Simulation summary

| crystal | space group | case | method | calculated smallest direct gap [eV] | lab value |
|---|---|---|---|---|---|
| FeSi-type RuSi | P2_13, no. 198 | - | PBE | 0.330 | band gap = 0.26 eV (electrical transport) |
| monoclinic Na6LiAgS4 | C2/m, no. 12 | +1% isotropic strain within the (010) plane | HSE06@PBE | 3.529 | - |